Crystal & Symmetry & Case & observed & Theory & Result \\
\hline
YTl & R-3m & - & YTl (Pm-3m): volume = 26.39 Å³/atom (diffraction) & PET-OMAD-S (machine-learned potential) & mean atomic volume 26 A^3/atom \\
beryllium telluride & F4̄3m & [111] axis strained uniaxially by +1% & unstrained BeTe (F-43m): band gap = 2.8 eV (indirect) & TASK & computed band gap Eg 3.0 eV \\